First-principles data

Formula  Symmetry  System  Functional  Remark  Result  lab value
orthorhombic TiCdBaTe₄  Ama2, #40  -  DFT-HSE06  -  calculated least direct gap 2.20 eV; calculated band gap with spin-orbit coupling 2.04 eV  -
tetragonal Ni₃K₂Cs₂F₁₀  I4/mmm, #139  -  DFT-HSE06  -  calculated least direct gap 6.20 eV  -
SnS  R-3m  -  HSE06+D3  -  calculated least direct gap 0.57 eV; calculated band gap with spin-orbit coupling 0.53 eV; density 5.04 g/cm³; energy above competing phases 129 meV/atom  SnS (Pnma): density = 5.08 g/cm³ (288 to 298 K); SnS (alpha-SnS, orthorhombic Pnma): smallest direct gap = 1.3 eV (single crystal, 300 K, spectroscopic ellipsometry); SnS (orthorhombic, Pnma): band gap = 1.1 eV (approximate)
monoclinic ReScCu₄Cs₂Te₄Se₄  C2, #5  -  DFT-HSE06  -  calculated least direct gap 0.81 eV; calculated band gap with spin-orbit coupling 0.75 eV  -
half-Heusler SnNiTi  -  -  DFT-HSE06  -  calculated least direct gap 1.59 eV; calculated band gap with spin-orbit coupling 0.60 eV  -
AcP  P63/mmc  -  DFT-HSE06  -  calculated least direct gap 0.77 eV; density 6.87 g/cm³; energy above competing phases 32 meV/atom  -
Cu2B2O5  P-1  -  r²SCAN+U+rVV10  -  calculated least direct gap 2.38 eV  -
triclinic C₄H₄I₂  P1̄, #2  -  DFT-HSE06  -  calculated least direct gap 3.66 eV; calculated band gap with spin-orbit coupling 3.44 eV  -
rhombohedral Y₂LiKGe₂S₆  R3̄, #148  -  r²SCAN+rVV10  -  calculated least direct gap 2.22 eV  -
orthorhombic Ga₄Bi₂O₉  Pbam, #55  -  DFT-HSE06  -  calculated least direct gap 4.22 eV  band gap = 2.75 eV (powder)
MgBeC  P4/nmm  -  DFT-HSE06  -  calculated least direct gap 2.61 eV  -
monoclinic ZrLa₂CaO₆  P2₁/c, #14  -  DFT-HSE06  -  calculated least direct gap 6.16 eV  -
tetragonal ZnMg₃O₄  I4/mmm, #139  -  DFT-HSE06  -  calculated least direct gap 5.57 eV  -
tetragonal Co₃Mg₁₇O₂₀  I4/m, #87  -  DFT-HSE06  -  calculated least direct gap 4.49 eV; density 4.05 g/cm³; energy above competing phases 5 meV/atom  -
monoclinic DySrCsSe₃  P2₁/c, #14  -  DFT-HSE06  4f levels left out  calculated least direct gap 2.98 eV; calculated band gap with spin-orbit coupling 2.85 eV  -
MgAu2GeS4  I-42m  -  DFT-HSE06  -  calculated least direct gap 0.92 eV  -
monoclinic Al₂CdTe₄  Pc, #7  -  DFT-HSE06  -  calculated least direct gap 2.55 eV  -
Sr3Ag2S4  R-3m  -  DFT-HSE06  -  calculated least direct gap 2.69 eV; calculated band gap with spin-orbit coupling 2.67 eV  -
triclinic V₄Sn₃O₁₆  P1̄, #2  -  DFT-HSE06  -  calculated least direct gap 4.03 eV; calculated band gap with spin-orbit coupling 4.02 eV  -
orthorhombic Bi₃B₅O₁₂  Pnma, #62  spin polarisation off  HSE06+D3  -  calculated least direct gap 5.00 eV; density 6.28 g/cm³  -
cubic Sc₅La₃O₁₂  Ia3̄d, #230  -  DFT-HSE06  -  calculated least direct gap 5.23 eV; calculated band gap with spin-orbit coupling 5.22 eV; density 4.88 g/cm³; energy above competing phases 70 meV/atom  -
Li2VF6  P-1  -  DFT-HSE06  -  calculated least direct gap 2.85 eV  -
triclinic WHoO₄Br  P1̄, #2  -  DFT-r2SCAN  4f levels left out  calculated least direct gap 3.07 eV  -
Rb2SrSnO4  I-4  -  DFT-HSE06  -  calculated least direct gap 4.10 eV; density 4.13 g/cm³; energy above competing phases 38 meV/atom  -
orthorhombic BiSbSe₂S  Pnma, #62  -  HSE06+D3  -  calculated least direct gap 1.41 eV; calculated band gap with spin-orbit coupling 0.92 eV; density 6.82 g/cm³; energy above competing phases 3 meV/atom  -
tetragonal Hf₂Al₃YCa₂O₁₂  I4₁/acd, #142  -  DFT-HSE06  -  calculated least direct gap 6.45 eV  -
chalcopyrite MgGeP₂  -  -  DFT-HSE06  -  calculated least direct gap 2.07 eV; calculated band gap with spin-orbit coupling 2.07 eV  MgGeP2 (sphalerite, F-43m): band gap = 2.0 eV
NaLaBiSb3O11  P23  -  DFT-HSE06  -  calculated least direct gap 2.95 eV  -
rhombohedral NbBa₃K₃O₇  R3, #146  -  DFT-HSE06  -  calculated least direct gap 4.69 eV; density 4.66 g/cm³; energy above competing phases 69 meV/atom  -
Ba2CaSeO6  Fm-3m  -  DFT-HSE06  -  calculated least direct gap 4.48 eV; calculated band gap with spin-orbit coupling 4.47 eV; density 5.93 g/cm³; energy above competing phases -29 meV/atom  -
LiBiO2(OH)2  C2/c  -  r²SCAN+D4  -  calculated least direct gap 2.05 eV  -
orthorhombic VCuK₂S₄  Fddd, #70  -  DFT-HSE06  -  calculated least direct gap 2.19 eV  -